Calculated properties

PET-OMat-S (machine-learned potential) gives Al₅Fe₄Ir (P4/mmm) (+0.8% (001) biaxial strain) an average volume per atom of 12.3 A^3/atom.
r2SCAN gives Pb₃S₇Zn₄ (Cm) an average volume per atom of 24.9 A^3/atom.
rev-vdW-DF2 predicts that Pt₂SSe₅Ti (P3m1) has an average volume per atom of 20.9 A^3/atom.
r2SCAN+D3(BJ) gives Hf₂PtSe₄Te₂ (Cm) an average volume per atom of 26.1 A^3/atom.
PBEsol predicts that Ti2Pd3NiGe3 (Amm2) (-1.5% biaxial strain in the (001) plane) has an average volume per atom of 14.6 A^3/atom.
PBEsol predicts that Au₃In₂ (Fddd) (remark: doubtful: it relaxed to a cell whose proportions differ from the given one's by over 8%) has an average volume per atom of 20.4 A^3/atom.
r2SCAN gives Ba₂GeMg₄O₁₄Si₃ (Pm) an average volume per atom of 14.3 A^3/atom.
PET-OMat-S (machine-learned potential) predicts that BiCa₂GaS₅ (Cmc2₁) (under 6 GPa) has an average volume per atom of 20.9 A^3/atom.
MACE-MPA-0 (machine-learned potential) predicts that BiPd₂Te (P6̄m2) (-2.4% strain applied along the [11̄00] axis) has an average volume per atom of 22.6 A^3/atom.
rVV10 predicts that CClN (Pmmn) has an average volume per atom of 19.2 A^3/atom. In the lab, CClN (Pmmn) shows a volume of 21.63 Å³/atom (diffraction).
LDA gives Mg₆O₈Pb (Fm3̄m) an average volume per atom of 10.3 A^3/atom.
PBEsol gives Cu2Al3 (P-3m1) (-1.6% biaxial strain in the (10-10) plane) an average volume per atom of 14.3 A^3/atom.
MACE-MPA-0 (machine-learned potential) gives IrTi (Pmma) an average volume per atom of 15.0 A^3/atom. In experiments on IrTi (P4/mmm), the volume is 14.74 Å³/atom (diffraction).
PBEsol predicts that As₂Be (C2/c) (+1.6% (001) biaxial strain) has an average volume per atom of 19.1 A^3/atom.
HISS+SOC gives Al₃La₂Zn₅ (P4̄m2) (under 1.5 GPa) an average volume per atom of 19.8 A^3/atom.
PBEsol predicts that MnS (P4₂/mnm) (under 5 GPa) has an average volume per atom of 18.0 A^3/atom. In the lab, MnS (F-43m) at ambient pressure shows a volume of 21.95 Å³/atom (diffraction).
PBEsol gives AlMnMo₂ (F4̄3m) (remark: not the ground state) an average volume per atom of 14.0 A^3/atom.
PBEsol predicts that Ge₄Ni₃PtRh₄ (P4̄3m) (under 6 GPa) has an average volume per atom of 14.2 A^3/atom.
r2SCAN gives HfN₅Sc₅ (C2/m) (under 9 GPa) an average volume per atom of 12.0 A^3/atom.
r2SCANh gives Ca2HFBr2 (P-4m2) an average volume per atom of 20.4 A^3/atom.
AM05 predicts that CrCu₂NZn (P4/mmm) has an average volume per atom of 11.2 A^3/atom.
BEEF-vdW gives SrCa2YTe4 (P2/m) an average volume per atom of 33.5 A^3/atom.
r2SCAN predicts that Ta5Mn4Ir (P4/mmm) has an average volume per atom of 14.5 A^3/atom.
PBEsol predicts that Al₇As₆P (R3m) has an average volume per atom of 22.6 A^3/atom.